With SCAN, we obtain for tetragonal Sr2Cr2OTe2F2 (No. 139) (under 12 GPa pressure) a calculated band gap of 0.00 eV. With HSE06, we obtain for tetragonal ordered Mg0.75Zn0.25S (No. 121) (in the unit cell of Mg3ZnSe4) a calculated band gap of 3.47 eV. Calculations on 2H-NbSe2 (No. 194) ((0001) biaxial strain, ε∥ = +4.5%, ε⊥ = 0) with HISS yield a calculated band gap of 0.00 eV. When unstrained NbSe2 (2H, P63/mmc) is measured, the band gap is 0 eV (a metal, no gap). With HSE12, we obtain for tetragonal LaCoNiP2 (No. 119) (+2% (001) biaxial strain) (remark: doubtful: it relaxed to a cell whose proportions differ from the given one's by over 8%) a calculated band gap of 0.00 eV. Calculations on rutile-type ZrO2 (P42/mnm) with TM yield a calculated band gap of 3.63 eV. When ZrO2 (P21/c) is measured, the band gap is 5.5 eV. Calculations on monoclinic BiSb3O8 (No. 5) ((001) biaxial strain, ε∥ = +3%, ε⊥ = 0) with PBEsol yield a calculated band gap of 2.14 eV. Calculations on monoclinic AlGa2P2Sb (No. 8) (+2% (100) biaxial strain) with TPSSh yield a calculated band gap of 1.37 eV. Calculations on orthorhombic WRh (No. 51) (+1.2% (010) biaxial strain) with PBEsol yield a calculated band gap of 0.00 eV. In the lab, unstrained WRh (phase not stated) shows a band gap of 0 eV (a metal, no gap). With PBEsol, we obtain for tetragonal TaCu (No. 129) a calculated band gap of 0.00 eV. Calculations on cubic Na2LiSb (No. 216) with DD-RSH-CAM yield a calculated band gap of 1.23 eV. Calculations on Ta3FeRh2 (P4/mmm) (on the lattice of Hf3FeRh2) with PBEsol+DMFT yield a calculated band gap of 0.00 eV. With SCAN, we obtain for trigonal Ni2CuIn3 (No. 164) a calculated band gap of 0.00 eV. Calculations on hafnon (HfSiO4) (+1% (110) biaxial strain) with LDA yield a calculated band gap of 5.32 eV. As measured, unstrained HfSiO4 (amorphous) has a band gap of 6.0 eV. With r2SCAN, we obtain for hexagonal LaTeF (No. 187) a calculated band gap of 1.06 eV. With HSE06, we obtain for rhombohedral K2TlAsF6 (No. 146) a calculated band gap of 5.40 eV. With HISS, we obtain for monoclinic Ba3Zn2As4 (No. 12) (in the unit cell of Ba3Zn2P4) (remark: doubtful) a calculated band gap of 0.27 eV.